Computed values

formula, space group, system, theory, remark, calculated bandgap [eV], lab value
LiLaCdAs2, Pmmm, at 5 GPa, r2SCAN meta-GGA, -, 0.00, -
C1 P2 Pb2 Sc2, P6̄m2, at the lattice parameters of Sc₂Cd₂CP₂, DFT (PBE), -, 0.00, -
Cr1 S2 Se2 W1, P3m1, "(0001) biaxial strain, ε = -2%", DFT (PBE), -, 0.36, -
cubic double perovskite strontium nickel molybdate, -, -, LAK, -, 1.73, "Sr2NiMoO6 (I4/m): band gap 2.1 eV (nanostructure, optical absorption)"
lithium arsenate (Li₃AsO₄), Pmn2₁, uniaxial strain ∥ [001]: -1.2%, HSE06@PBE, -, 6.16, -
ordered Sn₀.₁₂₅Si₀.₈₇₅, P4̄3m, -, DFT (PBEsol), doubtful: the gap is so narrow that the bands may be crossed or inverted, 0.09, -
Cs2TeI6, Fm-3m, +1% uniaxial strain along [111], TASK, -, 1.87, "unstrained Cs2TeI6 (Fm-3m): optical gap 1.59 eV (approximate, UV-visible diffuse reflectance)"
zinc-blende BP, F-43m, "-3% uniaxial strain along [110], other dimensions held", HSE06@PBE, -, 1.67, unstrained BP (F-43m): band gap 2.0 eV (298 K)
ordered MoSe₀.₅Te₁.₅, P3m1, "(0001) biaxial strain, ε = -0.75%", HSE06@PBE, -, 0.88, -
Nb4 S1 Se4 Te3, -, freestanding sheet, DFT-LDA, -, 0.00, -
wurtzite ZnS, P63mc, started as wurtzite, DFT (PBE), -, 2.28, "band gap 3.91 eV (2H, 2 K, gap at Gamma)"
SnGe2N4, P21/m, -1.5% biaxial strain in the (100) plane, PBE0@PBE, -, 3.32, -
As1 S1 Sb1 Te2, R3m, at a pressure of 3 GPa, HSE06@PBE, "doubtful: the step to a band edge, which was taken from another method's bands, may not hold here", 0.19, -
indium(I) bromide (InBr), -, freestanding sheet, HSE06@PBE, -, 3.07, -
Cd1 O6 Sn2 Zn1, R3, "R3 ordering, 46% unlike pairs", PBEsol0, -, 3.30, -
ordered Ge₀.₂₅Si₀.₇₅O₂, C2, "+4.5% equibiaxial strain in (001), other strain components zero", PBE+D3(BJ), -, 4.26, -